DFT results

Q: What does optB86b-vdW give for VPd3Au2 [Cmmm] (on the lattice of TiPd3Au2)?
A: The net moment is 0.27 μB/atom.

Task: estimate the PBEsol result for LiCuC2 [P4/mmm] (remark: without LO-TO splitting).
Answer: top optical phonon 1984 cm-1

Q: What does HSE06 give for NbRuIrCu [Pmmm]?
A: The transverse speed of sound in a polycrystal is 2.884 km/s and the elastic Debye temperature is 398.6 K.

Task: estimate the HSE06 result for Pd7In [I4/mmm] (+2% uniaxial strain along [100]).
Answer: volume 15.4 Å³/atom

Q: What does r2SCAN+D3(BJ) give for RbBC [P63/mmc, No. 194]?
A: The volume is 12.7 Å³/atom.

Q: What does LDA give for TiCo4Al3 [I4/mmm, No. 139]?
A: The density of states within about 0.2 eV of the Fermi level is 0.824 states/eV per atom, the largest spin moment on one atom is 0.000 μB and the spin polarisation near the Fermi level is 18.49 %.

Q: What does r2SCAN give for Y6InSnC2 [Fm-3m, No. 225]?
A: The lowest optical phonon at the zone centre (negative if imaginary) is 60.24 cm⁻¹.

Q: What does r2SCAN+rVV10 give for WF5 [C2/c] (-1.2% biaxial strain in the (001) plane) (remark: without LO-TO splitting)?
A: The top optical phonon is 731 cm-1.
Experiment gives unstrained WF5 (C2/m) a highest zone-centre phonon of 751 cm⁻¹ (powder, 295 K, ATR infrared spectroscopy).

Task: estimate the r2SCAN result for InAl5P4As2 [P3m1, No. 156].
Answer: computed band gap 0.92 eV

Q: What does HSE06 give for BaSrICl3 [R3m, No. 160]?
A: The computed band gap is 5.80 eV.

Task: estimate the optB88-vdW result for Sn5STe4 [C2/m, No. 12].
Answer: energy of formation -0.36 eV/atom

Task: estimate the PET-MAD-S 1.6 (machine-learned potential) result for TiV5W2 [I4/mmm].
Answer: volume 14.5 Å³/atom